First-principles data

DFT-r2SCAN gives As3Ga3InN (Pm) (remark: without LO-TO splitting) a top zone-centre optical mode of 562 cm-1.
DFT-PBEsol gives BeCaP2Sr (Cmc21) a directionally averaged hole effective mass (harmonic mean) of 0.395 m₀, a Voigt–Reuss–Hill shear modulus of 36.72 GPa, a modulus of elasticity (Hill average) of 91.21 GPa, a Poisson's ratio (Hill) of 0.242 and a polycrystalline P-wave velocity of 5.881 km/s.
HISS predicts that Mg3O5Sr2 (Immm) ([001] axis strained uniaxially by +1.6%) has a calculated band gap of 4.19 eV.
PET-OMAD-S (machine-learned potential) predicts that AuCu2La3 (P4/mmm) has a wavenumber of the lowest-lying optical phonon at the Brillouin zone centre (negative if imaginary) of 37.31 cm-1.
QSGW gives BeCdO2 (I-42d) (pressurized to 3 GPa) a calculated direct gap E_g,dir of 4.181 eV.
As measured, SSeW (Janus 2H-type monolayer, P3m1) has a highest zone-centre phonon of 420 cm⁻¹ (monolayer, 298 K, Raman). SevenNet-0+D3(BJ) (machine-learned potential) gives SSeW (P-6m2) ([1-100]–[0001] shear strain: +3.6%) (remark: without LO-TO splitting) a top zone-centre optical mode of 400 cm-1.
MEAM (force field) gives CoMn (Pmma) (pressurized to 2 GPa) a cell volume per atom of 11.3 A^3/atom.
DFT-r2SCAN gives Hf3P4Ti (P3m1) (pressurized to 2.5 GPa) an a-axis length of 3.607 Å, a cell parameter along the c axis of 12.13 Å, a ρ of 8.593 g cm⁻³, a mean distance to the closest neighbouring atom of 2.536 Å, a minimum distance from Ti to its nearest neighbors of 2.440 Å and a maximum distance from Ti to its first-shell neighbors of 2.588 Å.